r2SCAN meta-GGA run on HfNb₃ (Fm3̄m, cubic) finished: formation energy = 0.08 eV/atom
r2SCAN meta-GGA run on rocksalt yttrium monosulphide finished: formation energy = -2.26 eV/atom
revTPSS run on Nb2Ni3Ge (P63/mmc) finished: formation energy = -0.42 eV/atom
r2SCAN meta-GGA run on La₃Ni₄Ga₄ (I4̄3m, cubic) finished: formation energy = -0.57 eV/atom
r2SCAN meta-GGA run on SmCoAsO (P4/nmm, tetragonal) finished: formation energy = -1.95 eV/atom
r2SCAN+rVV10 run on magnesium tetraboride (Pnma, orthorhombic) finished: formation energy = -0.17 eV/atom [experiment: formation enthalpy = -71.93 kJ/mol (calorimetry)]
r2SCAN meta-GGA run on Dy₅Ni₂Sb (I4/mcm, tetragonal) finished: formation energy = -0.59 eV/atom
r2SCAN meta-GGA run on La₃Ga₃Al₂SnO₁₄ (P321, trigonal) finished: formation energy = -2.91 eV/atom